Computed values

HSE06 run on BeZnGe2As4 in I-4, As vacancy finished: (+1/0) charge transition level above the VBM = 0.20 eV, (+1/0) charge transition level below the CBM = 1.11 eV, (0/-1) charge transition level above the VBM = 0.50 eV, (0/-1) charge transition level below the CBM = 0.80 eV
G₀W₀@PBE run on ceria (cerium dioxide), r2SCAN-optimized structure finished: calculated lowest direct bandgap = 3.53 eV; vs expt.: smallest direct gap 3.37 eV (fluorite, powder, diffuse reflectance)
r²SCAN with HSE06 band edges run on Al2BaGe2O8 in No. 15, germanium antisite on the aluminum site, 8f site at (0.08, 0.13, 0.53) finished: FWHM at room temperature of the luminescence from hole capture by a centre of charge -1 = 0.82 eV
HSE06 run on TlMn4O8 in C2/m finished: calculated VBM–CBM gap = 0.4 eV
r²SCAN + SOC run on FeNi2 in No. 63 finished: Fe orbital magnetic moment (spin quantization axis along a) = 0.056 μ_B, orbital magnetic moment of iron with spins along c = 0.054 μ_B
DD-RSH-CAM run on tetragonal scheelite BiVO4 in I41/a, V on Bi's site finished: (+1/0) charge transition level above the VBM = 1.22 eV, (0/-1) charge transition level below the CBM = 1.07 eV
r²SCAN run on RhSnSr4 in No. 15 finished: net magnetization = 0.0 μ_B/atom
r²SCAN run on Sr0.8Nb0.2O1.3/4H-SiC gate stack (remark: a learned potential made the glass) finished: gate insulator density ρ_ins = 4.318 g/cc, insulator ε∞ = 3.307
r²SCAN run on Ag2CdF6 in No. 2 finished: silver 4d occupation number per atom = 9.3, mean energy of the filled silver 4d states measured from the valence band edge = -2.08 eV, cadmium 4d occupation number per atom = 10, mean energy of the filled cadmium 4d states measured from the valence band edge = -5.82 eV, fluorine 2p occupation number per atom = 5.7, mean energy of the filled fluorine 2p states measured from the valence band edge = -2.99 eV
HSE06 + SOC run on Bi2S2Te in No. 160, holes finished: Seebeck coefficient at 600 K and a carrier concentration of 1e+18 cm⁻³ = 42 μV K⁻¹
r²SCAN with HSE06 band edges run on O4Rb2TbY in No. 164, substitutional gadolinium on the terbium site, optimal growth conditions for forming the defect finished: ΔHf (EF = E_VBM + Eg/2) = 0.01 eV
r²SCAN+U run on FeMg2O6Ru in No. 146 finished: one-dimensional rms displacement of Mg atoms at 0 K = 0.049 angstrom, one-dimensional rms displacement of Fe atoms at 0 K = 0.038 angstrom, one-dimensional rms displacement of Ru atoms at 0 K = 0.029 angstrom, one-dimensional rms displacement of O atoms at 0 K = 0.052 angstrom
r²SCAN run on FeN3Sr3 in No. 63 finished: r.m.s. amplitude of vibration of nitrogen parallel to the a axis at 298 K = 0.099 angstrom, rms displacement u_rms of N along [010] at T = 298 K = 0.091 angstrom, rms thermal displacement of N atoms parallel to c at 298 K = 0.099 angstrom
r²SCAN with HSE06 band edges run on germanium disulfide (GeS2) in No. 122, substitutional holmium on the germanium site finished: zero-phonon line (ZPL) for electron capture at q = 0 = 2.82 eV, lattice relaxation energy for electron capture by the 0 charge state = 1.15 eV, mean phonon energy ħω for electron capture at q = 0 = 21 meV, classical barrier for nonradiative electron capture in the 0 charge state = 0.61 eV, peak emission energy Eem for electron capture at charge 0 (if radiative) = 1.67 eV, emission bandwidth at room temperature for electron capture by a center of charge 0 = 0.59 eV
r²SCAN run on Au3Pd3Sc2 in No. 155 finished: EFG tensor eigenvalue Vzz for Au = -19.5 ×10²¹ V/m², EFG asymmetry parameter η at the Au site = 0.86, Au quadrupolar coupling magnitude = 258 MHz, highest-frequency Au NQR line = 144 MHz
r²SCAN+rVV10 with HSE06 band edges run on 1L-GaGeTe/1L-SnS (remark: this method failed a lab check: barrier for holes) finished: VBM of the bottom layer relative to the top layer = 0.252 eV
r²SCAN shifted to the HSE06 gap run on F6GaZn in No. 148 finished: n(589 nm) = 1.71
r²SCAN run on Ga2HfIr3 in No. 123 finished: EFG tensor eigenvalue Vzz for Hf = -9.69 ×10²¹ V/m², Hf quadrupolar coupling magnitude = 789 MHz, highest-frequency Hf NQR line = 169 MHz
r²SCAN + SOC run on FeGeRh in No. 129 finished: orbital magnetic moment of iron with spins along c = 0.050 μ_B, Fe orbital magnetic moment (spin quantization axis along a) = 0.048 μ_B, Rh orbital magnetic moment (spin quantization axis along a) = 0.014 μ_B
r²SCAN run on IrRuV2 in No. 71, 193Ir Mössbauer spectrum finished: nuclear quadrupole splitting of Ir = 0.59 mm/s, EFG tensor eigenvalue Vzz for Ir = 3.76 ×10²¹ V/m², EFG asymmetry parameter η at the Ir site = 0.35
r²SCAN + SOC run on AuLaS3Sr in No. 63 finished: intrinsic Seebeck coefficient at 900 K = -734 μV K⁻¹
r²SCAN run on Co2FePt5 in No. 55 finished: EFG asymmetry parameter η at the Fe site = 0.30
r²SCAN run on CaMg4Au2 in P42/mnm finished: EFG tensor eigenvalue Vzz for Au = 13.5 ×10²¹ V/m², EFG asymmetry parameter η at the Au site = 0.11, Au quadrupolar coupling magnitude = 179 MHz, highest-frequency Au NQR line = 89.6 MHz
r²SCAN with HSE06 band edges run on SrNb2O6 in P21/c, interstitial Nb, in the growth that favours it most (remark: further charges may be stable) finished: ΔHf (EF = E_VBM + Eg/2) = -4.83 eV